Calculations on dioptase (CuSiO₃·H₂O) with BEEF-vdW yield an average volume per atom of 10.5 Å³/atom. In experiments on it, the volume is 9.34 Å³/atom (diffraction).

With DFT-r2SCAN, we obtain for tetragonal Pb₄Ga₄GeS₁₂ in P4̄2₁c, #114 an average volume per atom of 24.1 Å³/atom. In experiments on it, the volume is 23.43 Å³/atom (293 K, diffraction).

Calculations on skutterudite CoAs3 in Im-3 with rev-vdW-DF2 yield an average volume per atom of 17.4 Å³/atom. As measured, CoAs3 (Im-3) has a volume of 17.26 Å³/atom (diffraction).

Calculations on orthorhombic NaBaP₃O₉ in P2₁2₁2₁, #19 with B3LYP yield an average volume per atom of 14.8 Å³/atom. As measured, it has a volume of 14.02 Å³/atom (diffraction).

With optB88-vdW, we obtain for α-molybdenum trioxide an average volume per atom of 12.8 Å³/atom. When MoO3 (Pnma) is measured, the volume is 12.69 Å³/atom (diffraction).

Calculations on NbIr in P4/mmm with DFT (LDA) yield an average volume per atom of 15.3 Å³/atom. When NbIr (P4/mmm) is measured, the volume is 15.68 Å³/atom (diffraction).

Calculations on CsGdZnTe3 in Cmcm with BLYP yield an average volume per atom of 41.6 Å³/atom. As measured, it has a volume of 35.98 Å³/atom (153 K, diffraction).

Calculations on perovskite neodymium scandate with SCAN yield an average volume per atom of 12.9 Å³/atom. In the lab, it shows a volume of 12.91 Å³/atom (diffraction).

With LAK, we obtain for hexagonal erbium in P6₃/mmc, #194 an average volume per atom of 32.7 Å³/atom. Experiment gives it a volume of 30.50 Å³/atom (43 K, diffraction).

Calculations on rock-salt titanium carbide in Fm3̄m, #225 with RPBE yield an average volume per atom of 10.4 Å³/atom. In experiments on TiC (Fm-3m), the volume is 10.13 Å³/atom (diffraction).

Calculations on cubic yttrium hexaboride in Pm3̄m, #221 with DFT-PBEsol yield an average volume per atom of 9.7 Å³/atom.

Calculations on Tl2TeBr6 in P4/mnc with SCAN yield an average volume per atom of 33.4 Å³/atom. As measured, Tl2TeBr6 (P4/mnc) has a volume of 33.10 Å³/atom (diffraction).

Calculations on Heusler Ru₂TiSn in Fm3̄m, #225 with DFT-HSE06 yield an average volume per atom of 15.1 Å³/atom.

With vdW-DF-cx, we obtain for tetragonal Sr₂ZnSn₂OS₆ in P4̄2₁m, #113 an average volume per atom of 24.4 Å³/atom.

With r2SCAN-L, we obtain for tetragonal CsAuI₃ perovskite an average volume per atom of 42.8 Å³/atom. When it is measured, the volume is 41.49 Å³/atom (297 K, diffraction).

With optB86b-vdW, we obtain for Laves phase CsBi₂ an average volume per atom of 37.8 Å³/atom.

Calculations on YLF (YLF) with r2SCAN+rVV10 yield an average volume per atom of 11.8 Å³/atom. As measured, it has a volume of 11.93 Å³/atom (diffraction).

With PET-OMat (a learned potential that was trained on PBE), at its own relaxed structure and not DFT's, we obtain for zinc-blende AlAs in F-43m an average volume per atom of 23.5 Å³/atom. As measured, AlAs (F-43m) has a volume of 22.67 Å³/atom (diffraction).

With r2SCAN+rVV10, we obtain for hexagonal lithium iodate an average volume per atom of 12.9 Å³/atom. Experiment gives LiIO3 (P63) a volume of 13.44 Å³/atom (diffraction).

With DFT-PBE, we obtain for hexagonal NbCo₃ in P6₃mc, #186 an average volume per atom of 12.4 Å³/atom.

With B3LYP, we obtain for orthorhombic Zn₄Si₂O₇(OH)₂·H₂O in Imm2, #44 an average volume per atom of 11.9 Å³/atom. When it is measured, the volume is 11.46 Å³/atom (70 K, diffraction).

With DFT-r2SCAN, we obtain for orthorhombic calcium silicon nitride an average volume per atom of 12.0 Å³/atom. Experiment gives CaSiN2 (Pbca) a volume of 12.11 Å³/atom (150 K, diffraction).

Calculations on trigonal RbAg₂SbS₄ in P3₂21, #154 with vdW-DF3-opt2 yield an average volume per atom of 26.4 Å³/atom. Experimentally, RbAg2SbS4 (P3221) has a volume of 26.49 Å³/atom (diffraction).

Calculations on orthorhombic lead hafnate in Pbam, #55 with r2SCAN+D3 yield an average volume per atom of 14.0 Å³/atom. Experimentally, it has a volume of 14.10 Å³/atom (100 K, diffraction).

Calculations on xenotime-type scandium phosphate with revTPSS yield an average volume per atom of 10.6 Å³/atom. As measured, it has a volume of 10.50 Å³/atom (diffraction).

Calculations on wurtzite-stannite copper cadmium germanium sulfide with vdW-DF3-opt2 yield an average volume per atom of 19.9 Å³/atom. Experimentally, it has a volume of 19.85 Å³/atom (diffraction).

With rev-vdW-DF2, we obtain for monoclinic sodium trititanate in P2₁/m, #11 an average volume per atom of 12.2 Å³/atom. When Na2Ti3O7 (P21/m) is measured, the volume is 12.16 Å³/atom (diffraction).

Calculations on cubic Laves phase GdFe₂ with optB88-vdW yield an average volume per atom of 15.9 Å³/atom.

With r2SCAN+D4, we obtain for cubic GaMo₄S₈ in F4̄3m, #216 an average volume per atom of 17.8 Å³/atom. In the lab, it shows a volume of 17.77 Å³/atom (diffraction).

Calculations on B20 iron germanide in P2₁3, #198 with B3LYP yield an average volume per atom of 14.6 Å³/atom. Experimentally, FeGe (P213) has a volume of 12.89 Å³/atom (diffraction).

With r2SCAN+D3, we obtain for CsCl-type CsAu in Pm-3m an average volume per atom of 37.5 Å³/atom. As measured, CsAu (Pm-3m) has a volume of 38.71 Å³/atom (diffraction).

Calculations on LuMnO3 in P63cm with DFT-HSE06 yield an average volume per atom of 11.9 Å³/atom. In experiments on it, the volume is 12.04 Å³/atom (diffraction).